Simulation summary

| compound | symmetry | case | functional | remark | result | lab value |
|---|---|---|---|---|---|---|
| AlCuF₆ | R3̄, No. 148 | - | WC | - | largest spin moment on one atom 1.074 μB | - |
| SnAlCo₂ | I4/mmm, No. 139 | - | PET-OMat-S (machine-learned potential) | - | bulk modulus 145 GPa | - |
| C₁₀H₁₄FeN₄O₁₂ | P1̄, No. 2 | P = 2 GPa | rVV10 | without LO-TO splitting | highest zone-center phonon 3471 cm-1 | - |
| Mg4ZnSeTe4 | R3m | - | r²SCAN | - | density 4.016 g/cm³; mean distance to the nearest neighbour 2.684 Å; lattice constant a 4.440 Å; lattice constant c 54.64 Å; mean distance from the Mg site to its 4 nearest neighbours 2.735 Å | - |
| CoRuMoW | Pmm2, No. 25 | - | r²SCAN | - | density 13.19 g/cm³; mean distance to the nearest neighbour 2.643 Å; lattice constant a 2.741 Å; lattice constant b 4.343 Å; lattice constant c 4.652 Å; mean distance from the Co site to its 12 nearest neighbours 2.691 Å | - |
| ordered Mg₀.₂₅Cd₀.₂₅Zn₀.₂₅Hg₀.₂₅Te | Pmm2, No. 25 | -2% uniaxial strain parallel to [010] | HSE | - | computed band gap 1.4 eV | - |
| Sr2AuAl | R3m | - | MACE-MPA-0 (machine-learned potential) | - | formation energy -0.5 eV/atom | - |
| LiNi₅P | P4/mmm, No. 123 | +4.5% uniaxial strain parallel to [110] | PBEsol+DMFT | - | largest lasting moment of a d shell in the paramagnet 0.336 μB; largest instantaneous moment of a d shell 0.994 μB; mass enhancement of the quasiparticles 1.729 | - |
| delafossite CuLaO₂ | R3̄m, No. 166 | -3% (112̄0) biaxial strain | vdW-DF | - | energy relative to the unstrained cell 19.17 meV/atom; mean in-plane stress, positive in tension -5.452 GPa | - |
| rhombohedral CuScO₂ | - | +1.5% (112̄0) biaxial strain | HSE | - | computed smallest direct gap 3.724 eV; energy relative to the unstrained cell 5.553 meV/atom; mean in-plane stress, positive in tension 4.871 GPa | unstrained CuScO2 (3-layer polytype, R-3m): optical gap 3.88 eV (powder, UV-vis absorption spectra) |
| Cu₂MgCaP₂ | P3̄m1, No. 164 | - | LDA | - | volume 16 Å³/atom | - |
| Pd₃Au | Cmmm, No. 65 | - | PBEsol+SOC | - | density of states within about 0.2 eV of the Fermi level 1.487 states/eV per atom | - |
| C₅Cl₂BrI₂N | P2₁/c, No. 14 | - | LDA | - | volume 20 Å³/atom | - |
| AgSbS₁₆F₆ | C2/c, No. 15 | P = 2 GPa | r²SCAN+D3(BJ) | - | hole mass (harmonic mean over directions) 2.218 m_e | - |
| Cu₃Se₂ | R32, No. 155 | - | HSE | - | elastic constant C33 86.04 GPa; elastic constant C44 21.72 GPa; Poisson's ratio (Hill average) 0.352; longitudinal speed of sound in a polycrystal 3.813 km/s; transverse speed of sound in a polycrystal 1.820 km/s; elastic Debye temperature 236.4 K | - |
| Al₅NbTi₆ | P2/m, No. 10 | P = 16 GPa | r²SCAN | - | lattice constant a 4.574 Å; lattice constant b 5.752 Å; lattice constant c 6.756 Å; density 4.851 g/cm³; mean distance to the nearest neighbour 2.683 Å; shortest distance from Nb to its first shell of neighbours 2.698 Å | - |
| Mg₂PbCl₆ | P3̄1m, No. 162 | +1.12% [11̄00]/[112̄0] shear strain | HSE | - | computed smallest direct gap 5.271 eV; median energy of the optical transitions 10.64 eV; energy relative to the unstrained cell 0.318 meV/atom; shear stress 0.193 GPa | - |
| BaTeH₆ | C2, No. 5 | - | PET-MAD-S 1.6 (machine-learned potential) | - | volume 14 Å³/atom | - |
| C₄H₇BrINTe₂ | Cc, No. 9 | +2% uniaxial deformation along [001], cell otherwise fixed | HSE | - | mean distance to the nearest neighbour 1.470 Å; shortest distance from H to its first shell of neighbours 1.085 Å; longest distance from H to its first shell of neighbours 1.095 Å | - |
| C₃H₁₂AlN | R3m, No. 160 | - | HSE06+BSE | - | binding energy of the lowest direct exciton 2.079 eV; energy of the lowest bright exciton 4.740 eV; refractive index at 589 nm with excitons 1.706 | - |
| Hf3TiP4 | P3m1 | - | r²SCAN | - | density of states within about 0.4 eV of the Fermi level 0.309 states/eV per atom | - |
| Al₈P₅Bi₃ | Amm2, No. 38 | - | PET-OMat-S (machine-learned potential) | - | bulk modulus 60 GPa | - |
| In₃Au₄Sb | Cmmm, No. 65 | - | MACE-MPA-0 (machine-learned potential) | doubtful: it relaxed to a cell whose proportions differ from the given one's by over 8% | volume 24 Å³/atom | - |
| FeNaRb₂Br₆ | Immm, No. 71 | moments aligned ↑↑↓ | B3LYP | - | magnetic moment 0.2 μB/atom | - |